DFT results

We ran DFT (PBEsol) on tetragonal Ba1 Hf1 N2 in P4/nmm (remark: without LO-TO splitting) and found that its top optical phonon is 706 cm-1.
We ran BEEF-vdW on orthorhombic F3 P1 in Ama2 (remark: without LO-TO splitting) and found that its top optical phonon is 789 cm-1.
We ran PET-OMAD-S (machine-learned potential) on orthorhombic Mo1 Ta3 W4 in Pmm2 (remark: without LO-TO splitting) and found that its top optical phonon is 250 cm-1.
Measurements on unstrained MoP (P-6m2) find a highest zone-centre phonon of 409 cm⁻¹ (single crystal, Raman at room temperature). We ran DFT (r2SCAN) on MoP in P-6m2 (+2% biaxial strain in the (11-20) plane) (remark: without LO-TO splitting) and found that its top optical phonon is 393 cm-1.
When eta-AuSn$_4$ in Ccce (+1.6% [001] uniaxial strain) is calculated with PET-OMat-S (machine-learned potential) (remark: without LO-TO splitting), the top optical phonon is 128 cm-1.
We ran DFT (r2SCAN) on orthorhombic Bi1 Ca2 Sb2 in Immm (ε$_{biax}$ = -2.4% in the (100) plane) (remark: without LO-TO splitting) and found that its top optical phonon is 196 cm-1.
When monoclinic C1 Si6 Sn1 in Pm (ε$_{biax}$ = -2.25% in the (100) plane) is calculated with DFT (PBEsol) (remark: without LO-TO splitting), the top optical phonon is 751 cm-1.
When trigonal Ag2 Au2 Ba1 Ca1 in P$\bar{3}$m1 (P = 4 GPa) is calculated with DFT (r2SCAN) (remark: without LO-TO splitting), the top optical phonon is 193 cm-1.
We ran DFT (r2SCAN) on monoclinic Hf1 Ta4 in C2/m (remark: without LO-TO splitting) and found that its top optical phonon is 140 cm-1.
We ran SevenNet-l3i5 (machine-learned potential) on trigonal Al1 As2 B3 P2 in P3m1 (remark: doubtful: it relaxed to a cell whose proportions differ from the given one's by over 8%; without LO-TO splitting) and found that its top optical phonon is 753 cm-1.
When KNaCdS2 in I-4m2 is calculated with DFT (LDA) (remark: without LO-TO splitting), the top optical phonon is 308 cm-1.
We ran DFT (PBEsol) on orthorhombic Mo2 Nb1 Si6 in C222 (remark: without LO-TO splitting) and found that its top optical phonon is 424 cm-1.
We ran DFT (r2SCAN) on rhombohedral Mg2 O6 Sc1 Ta1 in R3 (ε$_{biax}$ = -0.75% in the (0001) plane) (remark: without LO-TO splitting) and found that its top optical phonon is 797 cm-1.
We ran DFT (r2SCAN) on monoclinic Br6 K3 Lu1 in C2/m (constrained to the K$_3$LaBr$_6$ lattice) (remark: without LO-TO splitting) and found that its top optical phonon is 159 cm-1.
We ran hybrid DFT (HSE06) on tetragonal Ca1 Ge1 Pt2 Ti1 in I$\bar{4}$m2 (remark: without LO-TO splitting) and found that its top optical phonon is 277 cm-1.
We ran DFT (r2SCAN) on hexagonal Cd1 Mg1 Se3 Zn1 in P6$_3$mc (remark: without LO-TO splitting) and found that its top optical phonon is 323 cm-1.
When tetragonal Ag1 Au4 Ba2 Sb3 in P$\bar{4}$m2 is calculated with DFT (PBEsol) (remark: without LO-TO splitting), the top optical phonon is 166 cm-1.
We ran SevenNet-l3i5 (machine-learned potential) on Ru3Zn2Si in Cmmm (on the lattice of Ru3Al2Si) (remark: without LO-TO splitting) and found that its top optical phonon is 314 cm-1.
When tetragonal Bi1 Cd1 Cs1 in P4/nmm is calculated with DFT (PBEsol) (remark: without LO-TO splitting), the top optical phonon is 121 cm-1.
When hexagonal In1 N2 Ti4 Zn1 in P$\bar{6}$m2 (-3% [1$\bar{1}$00] uniaxial strain) is calculated with PET-MAD-S 1.6 (machine-learned potential) (remark: without LO-TO splitting), the top optical phonon is 617 cm-1.
When tetragonal Cd1 Pt1 W1 in P4/nmm is calculated with DFT (PBEsol) (remark: without LO-TO splitting), the top optical phonon is 216 cm-1.
When orthorhombic Al5 As3 Se3 in Pmm2 is calculated with DFT (PBEsol) (remark: without LO-TO splitting), the top optical phonon is 415 cm-1.
We ran DFT (r2SCAN) on Ca2Cu2PAs in P-6m2 (+0.8% uniaxial strain along [1-100]) (remark: without LO-TO splitting) and found that its top optical phonon is 267 cm-1.
We ran r2SCAN+D3(BJ) on rhombohedral Ge1 Sc2 Se6 Si1 in R3 (ε$_{biax}$ = -3% in the (0001) plane) (remark: without LO-TO splitting) and found that its top optical phonon is 471 cm-1.
We ran DFT (r2SCAN) on rhombohedral N1 Nb2 in R$\bar{3}$m (P = 8 GPa) (remark: without LO-TO splitting) and found that its top optical phonon is 570 cm-1.
We ran DFT (r2SCAN) on palmierite-type Ba$_3$Nb$_2$O$_8$ (remark: without LO-TO splitting) and found that its top optical phonon is 856 cm-1.
When cubic Ga1 Mn1 in P2$_1$3 is calculated with hybrid DFT (HSE06) (remark: doubtful; without LO-TO splitting), the top optical phonon is 203 cm-1.
When monoclinic Br1 I1 In2 Se2 in Cm is calculated with HSE06+D3 (remark: without LO-TO splitting), the top optical phonon is 253 cm-1.
When BaSn2S3 in I4/mmm is calculated with PET-OMAD-S (machine-learned potential) (remark: without LO-TO splitting), the top optical phonon is 223 cm-1.
When tetragonal Ag1 Au5 in P4/mmm (constrained to the Au$_5$Cu lattice) is calculated with DFT (r2SCAN) (remark: without LO-TO splitting), the top optical phonon is 179 cm-1.
Measurements on Mo1 S1 Se1 (P3m1) find a highest zone-centre phonon of 442 cm⁻¹ (film, 1 layer, 10 K, Raman). We ran CHGNet 0.3.0+D3(BJ) (machine-learned potential) on monoclinic Mo1 S1 Se1 in Cm ((100)-plane biaxial strain: +2.25%, cell clamped out of plane) (remark: without LO-TO splitting) and found that its top optical phonon is 377 cm-1.
When rhombohedral Al5 Ga2 P4 Sb3 in R3m ((11$\bar{2}$0)-plane biaxial strain: +4.5%, cell clamped out of plane) is calculated with SevenNet-l3i5 (machine-learned potential) (remark: without LO-TO splitting), the top optical phonon is 360 cm-1.